Simulation summary

| Formula | Space group | System | Method | Remark | Result | experimental value |
|---|---|---|---|---|---|---|
| BaSn3O4(10-10) surface | #190 | - | band alignment in G0W0 (on r²SCAN's bands) | - | ionisation energy by G0W0 at the most stable face 5.76 eV; electron affinity by G0W0 at the most stable face 2.70 eV | - |
| YCuTe2 | P2/m | (100) surface | r²SCAN+rVV10 | - | surface energy 0.3 J/m² | - |
| Mg2HgCdSe4 | #115 | - | HSE06 | - | computed least direct gap 1.23 eV; computed band gap with spin-orbit coupling 1.13 eV | - |
| Cd2SeS | P3m1 | - | the study of doping limits (r²SCAN, against HSE06's band edges) | - | n-type doping limit below the conduction-band bottom -0.909 eV; p-type doping limit above the valence-band top -0.25 eV | - |
| Ag8Ga7AlO16 | #166 | - | HSE06 | - | energy of formation -1.4 eV per atom | - |
| HfTi2As | P42/n | - | PBEsol | - | net moment 0.0 μB per atom | - |
| CaMgAl | Imma | - | r²SCAN+rVV10 | - | net moment 0.0 μB per atom | - |
| Zr4CuP | #124 | compare: mixture | LDA | - | volume in LDA 17.77 Å³ per atom; formation energy in LDA -0.628 eV per atom | - |
| Co2N | Pnnm | - | r2SCAN | - | volume 9 Å³ per atom | volume = 9.52 Å³/atom (diffraction) |
| TiWAl6 | #123 | - | r2SCAN | - | volume 15 Å³ per atom | - |
| AgZn7Ni8O16 | #166 | - | HSE06 | - | density 6.98 g/cm³; energy above competing phases 113 meV/atom | - |
| KAgSrNb6Cl18 | R3 | - | HSE06 | - | energy of formation -1.6 eV per atom | - |
| α-GaGeTe | - | - | vdW-DF-cx | - | energy of formation -0.2 eV per atom | - |
| Sr3Ga2P4(001) surface | #15 | - | r2SCAN | - | surface energy 0.7 J/m² | - |
| Ag8Zn3NiSc4F28 | #2 | - | HSE06 | - | computed band gap 4.0 eV | - |
| CaMn2F6 | P-31m | - | r²SCAN+rVV10 | - | bulk modulus 78 GPa | - |
| Sb5Se(110) surface | #44 | - | r²SCAN+rVV10 | - | surface energy 0.4 J/m² | - |
| Sm2Pd5Cu5 | #65 | V_Cu^{0} defect | r2SCAN | 4f moments left out | change of the net moment by a vacancy 0.00 μB | - |
| Fe2Rh | #63 | - | r2SCAN | - | net moment 2.3 μB per atom | - |
| Al31Ge16AsTe16 | #3 | - | r2SCAN | - | volume 27 Å³ per atom | - |
| CaCu5-type LaNi5(21-30) surface | - | - | r2SCAN | - | surface energy 1.9 J/m² | - |
| PdAsS | #60 | - | HSE06+D3 | - | energy of formation -0.4 eV per atom | - |
| LaY7Cr8Te8O48(0001) surface | #2 | - | r²SCAN+U | - | ionization potential 6.2 eV | - |
| FeGa3 | #136 | - | r2SCAN | - | energy of formation -0.1 eV per atom | formation enthalpy = -99.2 kJ/mol, or -0.257 eV/atom (powder, 298 K, direct synthesis calorimetry) |